DFT results

Li₈GeO₆ (space group P6₃cm) / PET-OMat-S (machine-learned potential) / cell volume per atom 9.6 Å3/atom; vs measured: volume = 9.37 Å³/atom (diffraction)
ordered Sc₀.₈In₀.₂N (space group C2/m), uniaxially strained by -1.6% along [001] / PET-OMat-S+D3(BJ) (machine-learned potential) / cell volume per atom 11.4 Å3/atom